According to PBEsol, Au2AsPO8 in C2, no. 5 (under uniaxial strain of +3.6% in the [010] direction, other dimensions fixed) (remark: doubtful: two programs disagree under PBEsol) has a computed Eg (direct) of 1.848 eV.

At the HSE06 level, Ga2SbS4 in I4/m, no. 87 (under biaxial strain of +1.6% in the (001) plane) shows a volume of 25.1 Å³ per atom.

According to optB86b-vdW, BeCd2ZnS4 in R3m, no. 160 (under uniaxial strain of +2.4% in the [11-20] direction, other dimensions fixed) has a computed Eg (direct) of 1.453 eV.

At the PBEsol level, Ba3SrNb2O9 in P-3m1, no. 164 (ε_[11-20] = +2%, uniaxial) shows a lowest ω_opt(Γ) (< 0 if imaginary) of -112.2 1/cm, a mean electronic dielectric constant ε∞ of 4.594 and a static refractive index n(0) averaged over directions of 2.143.

At the HSE06+BSE level, CsLuInF7 in Amm2, no. 38 (remark: doubtful) shows a binding energy Eb of the lowest-energy direct exciton of 1.810 eV, a lowest optically allowed excitonic transition energy of 5.714 eV and a 589 nm refractive index with excitonic contributions included of 1.600.

At the BEEF-vdW level, MgY2Te4 in R-3m, no. 166 shows a volume of 34.1 Å³ per atom.

According to PBEsol, ScRhPd2 in P4/mmm, no. 123 has a formation energy per atom of -0.71 eV/atom.

According to r2SCAN+rVV10, sodium fluoride in I4/mmm, no. 139 has a lowest ω_opt(Γ) (< 0 if imaginary) of 102.9 1/cm.

According to r2SCAN, SrPbC4N4S4 in C2 (remark: without LO-TO splitting) has a highest Γ-point phonon frequency of 2086 1/cm.

At the LDA level, Ta2Cu in I4/mmm, no. 139 (fixed Ta2Pt cell) shows a computed bandgap energy of 0.00 eV.

According to HSE06, BaLa2Ga3 in P4/mmm, no. 123 has a C33 of 68.93 GPa, a C44 of 31.90 GPa, a Hill-averaged Poisson ratio of 0.250, a polycrystalline longitudinal sound velocity of 3.594 km/s, a polycrystalline transverse sound velocity of 2.076 km/s and an elastic-constant Debye temperature TD of 223.1 K.

According to r2SCAN+D3(BJ)-ATM, magnesium sulphide in R3m, no. 160 has a computed Eg (direct) of 4.210 eV.

At the r2SCAN level, ScAl3 in R-3m shows an incompressibility of 95 GPa. Experiment gives ScAl3 (L1_2, Pm-3m) a bulk modulus of 99 GPa (298 K).

According to LDA, BaMgPd2Zn in I-4m2, no. 119 (remark: doubtful: it includes the strain energy of another functional's geometry) has a formation energy per atom of -0.50 eV/atom.

According to r2SCAN, AgIn3Sb2Te2 in P-4m2, no. 115 (under biaxial strain of +3% in the (001) plane) has a volume of 35.4 Å³ per atom.

At the r2SCAN level, Ga2AlP2N in Cm, no. 8 shows a formation energy per atom of -0.57 eV/atom.

According to PBEsol, BaGeS2 in Pm, no. 6 has an elastic-constant Debye temperature TD of 262.4 K and a directionally averaged hole effective mass (harmonic mean) of 1.112 m0.

At the PBE0 level, γ-GaSe in R3m (+1.6% uniaxial strain along [11-20]) shows a computed bandgap energy of 2.36 eV. In experiments on unstrained GaSe (R3m), the band gap is 2.1 eV (Photoluminescence).

At the EAM (force field) level, TiTa5Pt2 in P-4m2, no. 115 shows an incompressibility of 167 GPa.

At the PET-MAD-S 1.6 (machine-learned potential) level, PtZn2Ga in P4/mmm, no. 123 shows a lowest ω_opt(Γ) (< 0 if imaginary) of 81.11 1/cm.

According to LDA, MnPd5 in P-62m (+6.75% shear strain between [1-100] and [11-20]) (remark: not the ground state) has an electronic density of states near the Fermi level (within about 0.2 eV) of 1.254 states/eV per atom, a spin polarization near the Fermi level of 28.59 %, a largest local magnetic moment (spin contribution) of 3.594 Bohr magnetons, an E_strained − E_unstrained of 9.116 meV/atom and a shear stress component of 3.317 GPa.

At the rev-vdW-DF2 level, AlBN2 in Pm, no. 6 (ε_[100] = +2%, uniaxial) shows a volume of 9.7 Å³ per atom.

At the HSE06+D3 level, sulphur in C2221, no. 20 (under biaxial strain of +1.5% in the (001) plane) shows a volume of 28.8 Å³ per atom. In the lab, unstrained S (Fddd) shows a volume of 25.76 Å³/atom (298 K, diffraction).

At the LDA level, Al4SnSb in P4/mmm, no. 123 shows a formation energy per atom of 0.19 eV/atom.